{"compound": "CoSb2-type IrN2", "method": "r2SCAN", "volume [Å³/atom]": 9.2}
{"compound": "rhombohedral ordered Hg0.5Zn0.5Se", "space_group": "R3m", "method": "PBEsol+U", "volume [Å³/atom]": 25.3}
{"compound": "orthorhombic InVO4", "system": "(100) biaxial strain, ε = +0.75%", "method": "PBEsol", "volume [Å³/atom]": 13.7, "experiment": "unstrained InVO4 (Cmcm): volume 13.53 Å³/atom (diffraction)"}
{"compound": "cubic Ti8CO", "space_group": "Fm-3m", "method": "MACE-MPA-0 (machine-learned potential)", "volume [Å³/atom]": 14.4}
{"compound": "trigonal Ca3Zn5S5Se3", "space_group": "P3m1", "method": "PBEsol", "volume [Å³/atom]": 24.1}
{"compound": "Hf2V3Co", "space_group": "R-3m", "method": "r2SCAN", "volume [Å³/atom]": 15.4}
{"compound": "Ca2SeTe", "space_group": "R-3m", "method": "PBEsol", "volume [Å³/atom]": 28.1}
{"compound": "tetragonal Zr3S2", "space_group": "I4/mmm", "method": "r²SCAN+D3(BJ)", "volume [Å³/atom]": 19.1}
{"compound": "orthorhombic Au3Cu5", "space_group": "Cmmm", "system": "(001) biaxial strain, ε = +2.4%", "method": "r2SCAN", "volume [Å³/atom]": 14.0}
{"compound": "K2Na2OSe", "space_group": "P4mm", "method": "MACE-MPA-0 (machine-learned potential)", "volume [Å³/atom]": 23.6}
{"compound": "tetragonal Ga2PN", "space_group": "P4/mmm", "method": "PBEsol", "volume [Å³/atom]": 13.2}
{"compound": "monoclinic CsRb2InBr3Cl", "space_group": "Pm", "method": "r²SCAN+rVV10", "volume [Å³/atom]": 39.5}
{"compound": "orthorhombic ordered Sn0.375Ge0.625", "space_group": "Pmm2", "method": "GFN1-xTB (tight binding)", "volume [Å³/atom]": 27.1}
{"compound": "rhombohedral InAl3AsSb3", "space_group": "R3m", "method": "r2SCAN", "volume [Å³/atom]": 29.0}
{"compound": "orthorhombic NbWPd2", "space_group": "Pmmm", "method": "r2SCAN", "volume [Å³/atom]": 15.6}
{"compound": "orthorhombic Ba6NaCd2In3", "space_group": "Immm", "system": "(010) biaxial strain, ε = +2%", "method": "PBEsol", "volume [Å³/atom]": 37.7}
{"compound": "hexagonal ScCu2", "space_group": "P6/mmm", "method": "MACE-MPA-0 (machine-learned potential)", "volume [Å³/atom]": 16.0}
{"compound": "In2Ga3NAs4", "space_group": "R3m", "system": "+2% biaxial strain in the (0001) plane", "method": "r2SCAN", "volume [Å³/atom]": 23.0}
{"compound": "cubic MgSc2Au", "space_group": "Fm-3m", "method": "LDA", "volume [Å³/atom]": 19.2}
{"compound": "tetragonal TiSnS4", "space_group": "I-4", "method": "PET-OMat-S (machine-learned potential)", "volume [Å³/atom]": 28.8}
{"compound": "cubic Nb4Rh4Bi3Sb", "space_group": "P-43m", "method": "SOGGA", "remark": "doubtful", "volume [Å³/atom]": 19.9}
{"compound": "tetragonal MgGeP2", "space_group": "I-42d", "system": "(100) biaxial strain, ε = +2%", "method": "PBEsol", "volume [Å³/atom]": 22.3}
{"compound": "tetragonal CaMg2Cu2", "space_group": "I4/mmm", "method": "optB88-vdW", "volume [Å³/atom]": 20.4}
{"compound": "tetragonal SrAgO2", "space_group": "P4/mmm", "method": "SevenNet-l3i5 (machine-learned potential)", "volume [Å³/atom]": 15.5}
{"compound": "rhombohedral LiGeP", "space_group": "R3m", "method": "PET-OMat-S (machine-learned potential)", "volume [Å³/atom]": 18.8}
{"compound": "B20 PtAl", "space_group": "P213", "method": "PET-OMAD-S (machine-learned potential)", "volume [Å³/atom]": 14.4}
{"compound": "cubic ZrNbAl4", "space_group": "F-43m", "system": "(001) biaxial strain, ε = +1%", "method": "r²SCAN+rVV10", "volume [Å³/atom]": 16.8}
{"compound": "tetragonal PtFe2Pd", "space_group": "P4/mmm", "method": "mBEEF", "volume [Å³/atom]": 13.5}
{"compound": "tetragonal ErFe2Si2", "space_group": "I4/mmm", "system": "(001) biaxial strain, ε = -1%", "method": "SevenNet-l3i5 (machine-learned potential)", "volume [Å³/atom]": 14.6}
{"compound": "tetragonal Si5C3Ge2", "space_group": "I-4m2", "method": "GFN1-xTB (tight binding)", "volume [Å³/atom]": 15.1}
{"compound": "trigonal TaZr2Te6", "space_group": "P-3m1", "method": "rVV10", "volume [Å³/atom]": 30.1}
{"compound": "hexagonal Sc4SnN2S", "space_group": "P-6m2", "method": "PET-MAD-S 1.6 (machine-learned potential)", "volume [Å³/atom]": 15.5}